First-principles data

| Crystal | Space group | System | Theory | Calculated band-gap energy [eV] | expt. |
|---|---|---|---|---|---|
| rhombohedral Ni6MnFe2Si3O16 | #160 | - | hybrid DFT (HSE06) | 2.06 | - |
| orthorhombic Cs3LiGe4 | #62 | - | hybrid DFT (HSE06) | 1.63 | - |
| monoclinic As2TeSeS | #11 | - | hybrid DFT (HSE06) | 0.91 | - |
| As9F | P3 | - | hybrid DFT (HSE06) | 2.23 | - |
| MgS | F-43m | - | DD-RSH-CAM | 5.60 | - |
| ZnSc2S4 | P4/mmm | - | DFT (r2SCAN) | 0.00 | ZnSc2S4 (Fd-3m): band gap 2.07 eV (powder, diffuse reflectance) |
| monoclinic Bi2O3 | #8 | - | hybrid DFT (HSE06) | 2.54 | Bi2O3 (phase not stated): band gap 2.8 eV (n-type electrode) |
| orthorhombic LaYHfSe5 | #19 | - | r2SCAN+rVV10 | 1.14 | - |
| triclinic LaGa2P3 | #2 | no spin | r2SCAN+rVV10 | 0.00 | - |
| hexagonal WO3 | #185 | - | HSEsol | 3.31 | WO3 (phase not stated): band gap 2.7 eV (indirect, approximate) |
| rhombohedral CaCoNi2 | #166 | - | DFT (r2SCAN) | 0.00 | - |
| MgBe12C5N2 | R-3m | - | hybrid DFT (HSE06) | 2.29 | - |
| orthorhombic HfMnZn2 | #25 | - | DFT (r2SCAN) | 0.00 | - |
| tetragonal TaFe2Rh | #123 | - | DFT (r2SCAN) | 0.00 | - |
| trigonal InZrSbO6 | #150 | - | r2SCAN+rVV10 | 4.06 | - |
| GdBrF | P63mc | - | r2SCAN+rVV10 | 0.72 | - |